Calculated properties

- Cd2InSbTe2 (Pmn21): r2SCAN+rVV10 bulk modulus 43 GPa
- Ca6Ti3Ta5N14 (P2/m): r2SCAN bulk modulus 218 GPa
- La4O27Ta4W5 (P-3c1): r2SCAN bulk modulus 195 GPa
- Na4MgHgF8 (F-43m): r2SCAN bulk modulus 51 GPa
- Sn4SiTe5 (P1): r2SCAN+rVV10 bulk modulus 34 GPa
- AlAs4CuSi2 (P-42c): r2SCAN bulk modulus 82 GPa
- Ba6PdTe3 (P-3m1): r2SCAN+rVV10 bulk modulus 17 GPa
- delafossite YCuO2 (R-3m): r2SCAN bulk modulus 128 GPa
- ordered W0.5Mo0.5C (P-6m2): r2SCAN bulk modulus 384 GPa; vs experiment: W0.5Mo0.5C (alloy, P-6m2): bulk modulus 399.9 GPa (in situ high-pressure XRD)
- ZnGeAs2 (zinc germanium diarsenide) (P-42c): r2SCAN+rVV10 bulk modulus 72 GPa
- Ti2O3 (Cc): r2SCAN+U bulk modulus 194 GPa; vs experiment: Ti2O3 (α-Al2O3 type, R-3c): bulk modulus 207.63 GPa (296 K, adiabatic, Hill average of single-crystal constants, ultrasonic pulse)
- Ba3CeTe7 (Imm2): r2SCAN+rVV10 bulk modulus 33 GPa
- Rb2Si2O5 (rubidium disilicate) (C2/c): PBEsol bulk modulus 27 GPa
- NaCuO2 (C2/m): r2SCAN+U bulk modulus 73 GPa
- ScBO3 (R32): r2SCAN bulk modulus 175 GPa; vs experiment: ScBO3 (R-3c): bulk modulus 166 GPa (synchrotron powder XRD in a diamond anvil cell at room temperature)
- AuCa2P (Fm-3m): r2SCAN bulk modulus 59 GPa
- monoclinic dysprosium(III) oxide (C2/m): r2SCAN+rVV10 bulk modulus 165 GPa; vs experiment: Dy2O3 (Ia-3): bulk modulus 150.6 GPa (polycrystal, sonic resonance)
- Ag3F10NO (P1): r2SCAN+rVV10 bulk modulus 30 GPa
- Cd3V2O8 (cadmium orthovanadate) (P21/c): r2SCAN bulk modulus 57 GPa
- CrO4W (Cmmm): r2SCAN+U bulk modulus 245 GPa
- KLaW2O8 (potassium lanthanum double tungstate) (I-4): r2SCAN bulk modulus 73 GPa
- AlCrP (I4mm): r2SCAN+rVV10 bulk modulus 172 GPa
- H2Mg3O4S2W (P3m1): r2SCAN+rVV10 bulk modulus 62 GPa
- Ga3Pd5Y2 (Cmc21): r2SCAN bulk modulus 123 GPa